{"formula": "Pb2SnSSe2", "sg": "P3m1", "xc": "PET-MAD-S 1.6 (machine-learned potential)", "remark": "without LO-TO splitting", "highest-frequency Γ mode without LO–TO splitting [cm^-1]": 189}
{"formula": "Hf2Ga", "sg": "I4/mcm", "case": "neutral Ga interstitial, 24-atom cell", "xc": "DFT-PBE", "density of states N(E) averaged over approximately E_F ± 0.4 eV [states/eV per atom]": 0.784}
{"formula": "hcp elemental magnesium", "xc": "DFT-PBEsol", "lattice constant a [Å]": 3.175, "unit-cell edge length c [Å]": 5.153, "observed": "a = 3.203, c = 5.199 Å (hexagonal)"}
{"formula": "Mg2Zn2S3Se", "sg": "P3m1, no. 156", "case": "Sb_S (next to 1 Mg and 3 Zn), 8.33% Sb-doped, at a (0001) biaxial strain of +1.6% (ordered structure's axes)", "xc": "DFT-PBEsol", "remark": "doubtful: the moment doesn't fit the electron count, so bands are partly filled on this k-mesh", "net spin magnetization integrated over the cell [μB]": 0.556, "largest local magnetic moment (spin contribution) [μB]": 0.130}
{"formula": "ordered In0.5Al1.5O3", "sg": "R3, no. 146", "case": "Pb_Al (site 3 of 3), 1 of 12 replaced", "xc": "PBE+D3(BJ)", "net spin magnetization integrated over the cell [μB]": 0.926, "largest local magnetic moment (spin contribution) [μB]": 0.435}
{"formula": "Sr2NiTeO6", "sg": "I4/m, no. 87", "xc": "DFT-HSE06", "remark": "not the ground state", "calculated max. energy gap near E_F [eV]": 3.684, "calculated HOMO-LUMO energy gap ΔE_HL [eV]": 3.684, "largest local magnetic moment (spin contribution) [μB]": 1.730, "observed": "Sr2NiTeO6 (C2/m): band gap 3.97 eV (powder, diffuse reflectance)"}
{"formula": "MnRuO3", "sg": "R3c, no. 161", "xc": "DFT (LDA)", "density of states N(E) averaged over approximately E_F ± 0.4 eV [states/eV per atom]": 0.576, "electron spin polarization in an energy window around E_F [%]": 40.64, "largest local magnetic moment (spin contribution) [μB]": 3.113}
{"formula": "ordered InP0.5As0.5(11-20)", "sg": "R3m, no. 160", "case": "4.3-Å-thick slab", "xc": "DFT-HSE06", "calculated band gap [eV]": 2.4}
{"formula": "TiPdSi2(110)", "sg": "Pmc21, no. 26", "case": "8.8-Å-thick slab", "xc": "PET-OMAD-S (machine-learned potential)", "surface energy per unit area [J/m²]": 1.2}
{"formula": "3C-gallium monophosphide", "xc": "HSE06@PBE", "calculated band gap [eV]": 2.2, "observed": "band gap 2.34 eV (zinc blende, 10 K)"}
{"formula": "InGa5P6", "sg": "Cm", "case": "neutral In-on-P antisite (site 1 of 4), 36-atom cell", "xc": "DFT-PBEsol", "remark": "doubtful", "net spin magnetization integrated over the cell [μB]": 0.303, "largest local magnetic moment (spin contribution) [μB]": 0.019}
{"formula": "WS3", "sg": "P4/ncc", "case": "sheet, 1 layer", "xc": "PBE+D3(BJ)", "ionization energy [eV]": 5.8}